TlPbTeI (space group R3m) by PET-OMAD-S (machine-learned potential) (remark: without LO-TO splitting) => top zone-centre optical mode 110 1/cm
tetragonal Pt2CuAl (space group P4/mmm, No. 123) by optB88-vdW (remark: without LO-TO splitting) => top zone-centre optical mode 263 1/cm
monoclinic Al4S4TeSe (space group Cm, No. 8) by rVV10 (remark: without LO-TO splitting) => top zone-centre optical mode 463 1/cm
α-magnesium sulphate by LDA (remark: without LO-TO splitting) => top zone-centre optical mode 1244 1/cm [experiment: MgSO4 (Pnma): highest zone-centre phonon 1256 cm⁻¹ (powder, Raman spectroscopy)]
Pb2SnSe3 (space group P-3m1) by PBEsol (remark: without LO-TO splitting) => top zone-centre optical mode 154 1/cm
tetragonal HfNi2Si2 (space group I4/mmm, No. 139) by HSE06 (remark: without LO-TO splitting) => top zone-centre optical mode 501 1/cm
BaSrAgBi (space group F-43m), at 2 GPa by PBEsol (remark: without LO-TO splitting) => top zone-centre optical mode 107 1/cm
monoclinic Zr2P2O (space group C2/m, No. 12), -3% biaxial strain in the (100) plane by PET-MAD-S 1.6 (machine-learned potential) (remark: without LO-TO splitting) => top zone-centre optical mode 587 1/cm